First-principles data

UPd2Si2 (I4/mmm) | r²SCAN | permittivity at 633 nm (ε1) -2.9 | permittivity at 633 nm (ε2) 16
orthorhombic PbHfF6 (Cmme, no. 67) | r²SCAN | electron density of states mass 5.1 m_e | effective density of conduction states at 300 K 2.9e+20 per cm³ | distance to the next conduction band 0.49 eV | hole mass 1.0 m_e | hole density of states mass 1.7 m_e | effective density of valence states at 300 K 5.7e+19 per cm³
triclinic C12H14I6N2 (P-1, no. 2) | r²SCAN+rVV10 | volume 15.1 Å³ per atom [expt.: volume 16.00 Å³/atom (296 K, diffraction)]
triclinic KHTeO3 (P-1, no. 2) | r²SCAN | r2SCAN gap without the coupling 3.78 eV
tetragonal NbPd15Zn4 (P4/mmm, no. 123) | r²SCAN | reflectance (450 nm) 56 % | reflectance (550 nm) 63 % | reflectance (633 nm) 63 % | reflectance (650 nm) 63 %
orthorhombic Cs3KAu2O (Immm, no. 71) | r²SCAN | volume 39.4 Å³ per atom
tetragonal NbCo2Ru (P4/mmm, no. 123) | r²SCAN | reflectance (450 nm) 61 % | reflectance (550 nm) 62 % | reflectance (633 nm) 61 % | reflectance (650 nm) 62 %
cubic SrRh2 (Fd-3m, no. 227) | r²SCAN | bulk modulus 118 GPa
rhombohedral CsUCl6 (R-3m, no. 166) | r²SCAN+U | electron mass (in the ab plane) 5.8 m_e | electron mass (along c) 17 m_e
orthorhombic Cu3O2(PO4) (Cmc21, no. 36) | r²SCAN | electron mass (along c) 1.2 m_e | electron mass (along a) 25 m_e
tetragonal Tl2SnBr6 (I4/m, no. 87) | r²SCAN+rVV10 | volume 31.3 Å³ per atom
Fe7Rh (Im-3m) | r²SCAN | log moment slope with log volume 0.41 | hydrostatic bulk modulus 197 GPa
rhombohedral Nb3O (R-3c, no. 167) | r²SCAN | unscreened plasma energy of free electrons 3.45 eV | least unscreened plasma energy over polarisations 2.98 eV | lowest plasmon 20.27 eV | sunlight absorbed by an opaque piece 40 % | daylight through a 10 nm film 18 % | width of hyperbolic range 0.00 eV
triclinic Ag8Sb5As3S16 (P1, no. 1) | r²SCAN | elastic constant (C24) -7.1 GPa | elastic constant (C25) -0.5 GPa | elastic constant (C26) 0.2 GPa | elastic constant (C34) -8.8 GPa | elastic constant (C35) 0.8 GPa | elastic constant (C36) 0.4 GPa
RbLi3Pa4O12 (Im-3) | r²SCAN shifted to the HSE06 gap + SOC | onset of direct absorption at 10 per μm 5.64 eV | direct absorption at 589 nm 0.00 per μm | efficiency of an ideal solar cell 0.5 μm thick by direct absorption 0.0 %
Sc2Zr2N3 (C2/m) | r²SCAN | interband ε2 (0.5 eV) 45 | interband ε2 (0.75 eV) 31 | interband ε2 (1 eV) 21 | interband ε2 (1.25 eV) 16 | interband ε2 (1.5 eV) 16 | interband ε2 (2 eV) 15
orthorhombic Y6AuZn2 (Immm, no. 71) | r²SCAN | permittivity at 633 nm (ε1) -6.2 | permittivity at 633 nm (ε2) 16
rhombohedral Ca3Fe2W2O12 (R3m, no. 160) | HSE | calculated band gap 2.96 eV
monoclinic LaAcCuS4 (P21/m, no. 11) | r²SCAN | unscreened plasma energy of free electrons 2.86 eV | least unscreened plasma energy over polarisations 0.07 eV | interband onset 1.12 eV | sunlight absorbed by an opaque piece 69 % | daylight through a 10 nm film 75 % | width of hyperbolic range 1.28 eV
trigonal CsKMoF6 (P-31c, no. 163) | HSE | sizes of the largest moments within atomic spheres (Mo) 1.12 μB
cubic Cs2NaLuF6 (Fm-3m, no. 225) | r²SCAN | energy above hull 0.0 meV/atom | cohesive energy 4.79 eV/atom | density 5.32 g/cm³
AcFeHfO5 (C2/c) | HSE | calculated least direct gap 4.43 eV | calculated band gap with spin-orbit coupling 4.41 eV
monoclinic Zn2GaAsO6 (C2/c, no. 15) | r²SCAN | mean Bader basin volume (Zn) 10.2 Å³ | mean Bader basin volume (Ga) 7.1 Å³ | mean Bader basin volume (As) 6.0 Å³ | mean Bader basin volume (O) 11.9 Å³
RbSb2S4 (P-1) | r²SCAN+rVV10 shifted to the HSE06 gap | calculated onset above band gap 0.56 eV | onset of direct absorption at 10 per μm 2.72 eV | direct absorption at 589 nm 0.00 per μm | efficiency of an ideal solar cell 0.5 μm thick by direct absorption 10.6 %